Computed values

HSE predicts that K2CuVO5 (P21/m) has a calculated least direct gap of 2.37 eV.
HSE gives Li2CuTaO4 (P2/c) a calculated least direct gap of 3.71 eV.
HSE predicts that BCl3H4Li4 (Cmc2_1, no. 36) has a calculated least direct gap of 7.68 eV.
HSE predicts that F6Li2Zr (P-31m, no. 162) has a calculated least direct gap of 9.14 eV.
HSE predicts that β-BiO4Ta has a calculated least direct gap of 4.27 eV, a calculated band gap with spin-orbit coupling of 3.86 eV, a density of 9.19 g/cm³ and an energy above competing phases of 12 meV/atom. Measurements on BiO4Ta (P-1) find a band gap of 3.06 eV (powder, UV-vis diffuse reflectance). Measurements on BiO4Ta (phase not stated) find a density of 9.149 g/cm³ (from XRD lattice parameters).
HSE predicts that elpasolite F6GaKRb2 (Fm-3m, no. 225) has a calculated least direct gap of 8.46 eV.
HSE gives F4K3Tl (Pm-3m, no. 221) a calculated least direct gap of 5.23 eV, a density of 4.06 g/cm³ and an energy above competing phases of 19 meV/atom.
HSE predicts that IIn2LiTe3 (Cm, no. 8) has a calculated least direct gap of 1.90 eV.
HSE gives AuBrH3N (P2_1/m, no. 11) a calculated least direct gap of 3.33 eV.
HSE06+D3 gives ZrBr2Cl2 (Cmmm) a calculated least direct gap of 2.71 eV, a density of 3.79 g/cm³ and an energy above competing phases of 60 meV/atom.
r²SCAN predicts that Li3AsSe4 (I-42m) has a calculated least direct gap of 1.75 eV.
HSE gives Al3Co2Na5O10 (C2/m, no. 12) a calculated least direct gap of 4.67 eV.
HSE06+D3 predicts that Cu9Ga13S24 (P-4, no. 81) has a calculated least direct gap of 1.78 eV, a density of 4.35 g/cm³ and an energy above competing phases of 5 meV/atom.
HSE predicts that AgF (Cmcm, no. 63) has a calculated least direct gap of 2.10 eV. As measured, AgF (Fm-3m) has a smallest direct gap of 4.63 eV (single crystal, direct transition at zone centre).
HSE gives Cu3SbS4 (P-43m) a calculated least direct gap of 1.70 eV, a density of 3.80 g/cm³ and an energy above competing phases of 224 meV/atom. Measurements on Cu3SbS4 (famatinite, I-42m) find a band gap of 0.74 eV (298 K) and a density of 4.52 g/cm³.
HSE predicts that K3SbSe3S (R3c) has a calculated least direct gap of 2.57 eV.
r²SCAN predicts that β-F4Zr has a calculated least direct gap of 5.58 eV.
r2SCAN+rVV10 predicts that Cl4K2Pd (P4/mmm, no. 123) has a calculated least direct gap of 1.74 eV. Experiment gives it an optical gap of 1.83 eV (single crystal, 8 K, optical absorption).
HSE predicts that Ge2O6SrZn (Cm, no. 8) has a calculated least direct gap of 4.99 eV and a density of 5.12 g/cm³.
HSE06+D3 predicts that Cl3CrCs (I4/mcm, no. 140) has a calculated least direct gap of 3.05 eV and a density of 3.72 g/cm³.
HSE predicts that C4CuN3 (P2_1, no. 4) has a calculated least direct gap of 3.56 eV.
HSE gives Br2CsGeI (Cmcm, no. 63) a calculated least direct gap of 1.07 eV and a calculated band gap with spin-orbit coupling of 1.01 eV.
HSE predicts that BaNb2O6 (Pbcn, no. 60) has a calculated least direct gap of 5.21 eV. As measured, BaNb2O6 (C2221) has a band gap of 3.77 eV (powder, diffuse reflectance).
HSE gives B12Br9H3K2 (R3, no. 146) a calculated least direct gap of 4.93 eV.